Simulation summary

- NiGeO2 (P21/c), neutral O vacancy, O-rich: r2SCAN+U E_form 4.21 eV
- Li2NdZn4 (I4/mmm): r2SCAN+rVV10 (remark: 4f levels left out) calculated bandgap energy 0.00 eV
- triclinic La2O9W2 (#2): HSE06 hybrid DFT calculated smallest direct gap 4.48 eV
- (210)-oriented tetragonal Ta4W surface (#87): DFT (PBEsol) electron work function 4.55 eV
- Ca7Ag16GaTe16 (P-3m1): HSEsol calculated bandgap energy 0.00 eV
- orthorhombic Cu2GeSSe2 (#36): r2SCAN+rVV10 modulus of rigidity (G) 32 GPa, modulus of elasticity in tension 83 GPa
- monoclinic HfMo2Nb6 (#12): r2SCAN meta-GGA modulus of rigidity (G) 38 GPa, modulus of elasticity in tension 107 GPa
- rhombohedral Mn4S8Tl (#166): r2SCAN meta-GGA B_0 25 GPa
- orthorhombic BaIn2Ir (#63): r2SCAN meta-GGA cell volume per atom 26.3 Å³/atom [experiment: volume = 25.71 Å³/atom (diffraction)]
- trigonal Fe8GaTa3 (#156): r2SCAN meta-GGA largest local moment 2.46 Bohr magnetons, magnetisation μ_0M 1.16 T, unsigned degree of spin polarisation at E_F 10 %, E(lowest non-FM order) − E(FM) 10 meV per magnetic atom
- Hf3Os (Immm), (010) surface: r2SCAN meta-GGA electron work function 4.33 eV
- ilmenite-type MnSnO3 (R-3): r2SCANh magnetization M 0.00 μB/atom